We ran DFT-r2SCAN on the (110) facet of SnSSe (space group I4₁md) (10.6 Å thick) and found that its calculated band gap is 0.81 eV. Experiment gives SnSSe (alloy, P-3m1) a band gap of 1.59 eV (nanostructure, diffuse reflectance).

We ran DFT (LDA) on a Ge-for-Sb substitution (next to 2 S, 2 Se and 1 Te) in AsSb₃STe₂Se₃ (space group Cm) (on 1 of 9 sublattice sites) (remark: doubtful: it includes the strain energy of another functional's geometry) and found that its substitution energy E_sub is 0.26 eV.

When the (001) facet of karrooite (MgTi₂O₅) (space group Cmcm) (10.0 Å thick) is calculated with DFT-r2SCAN, the conduction band minimum below the vacuum level is 3.65 eV.

When TiTaSi₄ (space group F222) is calculated with optB88-vdW, the DOS near EF (about ±0.4 eV) is 0.277 states/eV per atom.

We ran HSE06@PBE on the (112̄0) facet of ordered Ge₀.₂₅Si₀.₇₅ (space group P3m1) (H-capped slab of thickness 5.8 Å) and found that its calculated Eg (direct) is 3.159 eV.

When a Sn-for-Ge substitution (6-fold site) in cubic spinel Ge₃N₄ (on 1 of 12 sublattice sites) is calculated with DFT-PBEsol, the a-axis length is 8.317 Å, the avg. dopant–NN distance (6 neighbors) is 2.110 Å and the relative change in volume per atom is 2.520 %.

When a neutral missing Zr atom (site 2 of 2) in Zr₂GeSiO₈ (space group Cmm2) (simulation box of 24 atoms) is calculated with DFT-PBE (remark: doubtful), the total magnetic moment per cell is 3.953 Bohr magnetons.

When the (100) facet of CoCu (space group C2/m) (4.0 Å thick) is calculated with DFT-PBEsol, the mean nearest-neighbour distance is 2.374 Å, the slab thickness between the outermost nuclei is 2.119 Å and the minimum interatomic distance is 2.290 Å.

We ran r²SCAN+rVV10 on a 2D form of BiScSTe₂ (space group R3m) (1L) (remark: doubtful) and found that its ionisation energy is 6.20 eV.

When PdPtGeSi (space group Pmn21) is calculated with vdW-DF-cx, the calculated band gap is 0.00 eV.

When the (111) surface of L12 MgAg3 (space group Pm-3m) (7.1 Å film) is calculated with DFT-PBEsol, the E_surf is 0.99 J m⁻².

We ran DFT-PBEsol on a Ge-for-As substitution in Cu₃AsSe₄ (space group I4̄2m) (on 1 of 4 sublattice sites) and found that its substitution energy E_sub is -0.93 eV.

When the (110) surface of rock-salt BaS (space group Fm-3m) (9.1 Å film) is calculated with BLYP+D3(BJ) (remark: doubtful: it includes the strain energy of another functional's geometry), the E_surf is 1.02 J m⁻².

When the (110) surface of zinc-blende TiC (space group F-43m) (10.0 Å film) is calculated with DFT-HSE06, the calculated Eg (direct) is 1.145 eV.

When a neutral O interstitial in trigonal Te (space group P3121) (27-atom cell, from the pure elements) is calculated with DFT-PBEsol, the ΔEf is -0.58 eV.

When La2CdSi (space group Amm2) is calculated with MACE-MPA-0 (machine-learned potential), the softest optical mode frequency at q = 0 (negative if unstable) is 55.20 1/cm.

When the (100) surface of In (space group I4/mmm) (6.7 Å film) is calculated with DFT-r2SCAN, the E_surf is 0.42 J m⁻². As measured, In (I4/mmm) has a mean surface energy of 0.63 J/m² (generally measured just below the melting point).

We ran r²SCAN+rVV10 on a sheet of tetragonal AgI (space group P4/nmm) (3 layers) and found that its ionisation energy is 5.75 eV.

When the (110) facet of LiPN₂ (space group I4̄2d) (9.7 Å thick) is calculated with DFT (LDA) (remark: doubtful: it includes the strain energy of another functional's geometry), the E_surf is 2.27 J m⁻².

We ran WC on Ga₃Al₃As₃Sb₂P (space group P31m) and found that its mean atomic volume is 24.3 Å³/atom.

When the (001) facet of ordered Ge₀.₅Si₀.₅O₂ (space group P2₁/c) (9.4 Å thick) is calculated with LAK, the ionisation energy is 7.61 eV.

We ran PET-OMat-S (machine-learned potential) on a Li-for-Cu substitution in La₂CuO₄ (space group Cmce) (on 1 of 4 sublattice sites) and found that its substitution energy E_sub is -2.64 eV.

We ran DFT-PBEsol on ordered Cd₀.₄Zn₀.₆O (space group Imm2) and found that its D_calc is 6.211 g cm⁻³, its mean nearest-neighbour distance is 2.011 Å, its a-axis length is 3.336 Å, its lattice parameter b is 17.19 Å, its unit-cell parameter c is 4.673 Å and its average nearest-neighbor distance around Cd (CN = 4) is 2.188 Å.

When a Sb-for-Cd substitution in ilmenite-type CdGeO₃ (25% Sb-doped) is calculated with DFT-r2SCAN, the a-axis length is 5.071 Å, the unit-cell parameter c is 16.92 Å, the avg. dopant–NN distance (6 neighbors) is 2.745 Å and the relative change in volume per atom is 10.00 %.